With PET-OMat-S (machine-learned potential), we obtain for Rb2K2AgAuP2 [Pm] (2 + 2 superlattice) a mean atomic volume of 31.1 Å³/atom. Calculations on TiSnS4 [Imma, #74] (1 + 1 superlattice) with PBEsol yield a mean atomic volume of 21.3 Å³/atom. With PET-OMat-S (machine-learned potential), we obtain for CaMgGeSiN4 [I-4] (1 + 1 superlattice) a mean atomic volume of 12.2 Å³/atom. Calculations on V2FeRu [Pmma, #51] (4 + 4 superlattice) with PBEsol yield a mean atomic volume of 12.3 Å³/atom. Calculations on MgRu2CoC [P4/mmm, #123] with MACE-MPA-0 (machine-learned potential) yield a mean atomic volume of 12.4 Å³/atom. Calculations on HfTiIr2 [P4/mmm, #123] (1 + 1 superlattice) with vdW-DF3-opt1 yield a mean atomic volume of 15.9 Å³/atom. Calculations on TaNbCo6 [P4/mmm, #123] (1 + 1 superlattice) with PBEsol yield a mean atomic volume of 11.5 Å³/atom. Calculations on Ba2CuAgSb2 [P-3m1, #164] (2 + 2 superlattice) with PBEsol yield a mean atomic volume of 29.3 Å³/atom. Calculations on Ba2Co3Rh3Pb4 [P6/mmm, #191] (1 + 1 superlattice) with PET-OMat-S (machine-learned potential) yield a mean atomic volume of 22.0 Å³/atom. With HSE06, we obtain for Pd4Ag2ZnHg [Pmma, #51] (2 + 2 superlattice) a mean atomic volume of 16.1 Å³/atom. Calculations on Cs2SnGeCl2Br4 [Cm, #8] (2 + 2 superlattice) with MACE-MPA-0 (machine-learned potential) yield a mean atomic volume of 38.8 Å³/atom. Calculations on AgCu2I4 [P-42m, #111] with PBEsol yield a mean atomic volume of 30.7 Å³/atom. With r2SCAN, we obtain for Y3ZrIr4 [P4/mmm] a mean atomic volume of 19.5 Å³/atom. With PBEsol, we obtain for Ti2W2C3 [C2/m, #12] a mean atomic volume of 11.1 Å³/atom. Calculations on EuZnGe [P63/mmc, #194] with MACE-MPA-0 (machine-learned potential) yield a mean atomic volume of 23.0 Å³/atom. Calculations on BaSrPb2Br2 [R-3m] (2 + 2 superlattice) with r2SCAN yield a mean atomic volume of 36.5 Å³/atom. With HSE06, we obtain for SiGeO4 [P21] (4 + 4 superlattice) a mean atomic volume of 15.4 Å³/atom. Calculations on CaLaTeSe [P4mm, #99] (2 + 2 superlattice) with r2SCAN yield a mean atomic volume of 30.5 Å³/atom. With HISS, we obtain for Hf2OsAl3 [P63/mmc, #194] a mean atomic volume of 16.6 Å³/atom. With MACE-MPA-0 (machine-learned potential), we obtain for PdPtZn2O4 [R-3m, #166] (2 + 2 superlattice) a mean atomic volume of 12.0 Å³/atom. Measurements on KNaTe (Pnma) find a volume of 33.78 Å³/atom (diffraction). With PET-MAD-S 1.6 (machine-learned potential), we obtain for KNaTe [P4/nmm] a mean atomic volume of 34.5 Å³/atom. With r2SCAN, we obtain for K2AlInSb2 [P2/m, #10] (2 + 2 superlattice) a mean atomic volume of 34.8 Å³/atom. With PET-OMat-S (machine-learned potential), we obtain for Hf4Ga2BC [R3m, #160] (1 + 1 superlattice) a mean atomic volume of 17.1 Å³/atom. Calculations on VRu2Zn [Fm-3m] with PET-OMat-S (machine-learned potential) yield a mean atomic volume of 13.6 Å³/atom. Calculations on Pb5SnSe6 [P4/mmm, #123] with optPBE-vdW yield a mean atomic volume of 30.1 Å³/atom. Experiment gives LaTaO4 (Cmc21) a volume of 13.63 Å³/atom (diffraction). With r2SCAN, we obtain for LaTaO4 [P2/c] a mean atomic volume of 13.8 Å³/atom. With EAM (force field), we obtain for AgPtCu2 [P2/c] (2 + 2 superlattice) a mean atomic volume of 13.7 Å³/atom. Experiment gives AuSn4 (Aea2) a volume of 24.84 Å³/atom (diffraction). With SCAN, we obtain for eta-AuSn4 [Ccce, #68] a mean atomic volume of 25.1 Å³/atom. Calculations on Pd2AlSn [P21/c, #14] (2 + 2 superlattice) with r2SCAN yield a mean atomic volume of 17.3 Å³/atom. With r2SCAN+SOC, we obtain for FrCdAs [P-6m2, #187] a mean atomic volume of 36.2 Å³/atom. With HSE06, we obtain for Rb2AgP [Cmcm, #63] a mean atomic volume of 31.9 Å³/atom. Calculations on Fe6ScAlN [P4mm, #99] (1 + 1 superlattice) with PBEsol yield a mean atomic volume of 11.1 Å³/atom.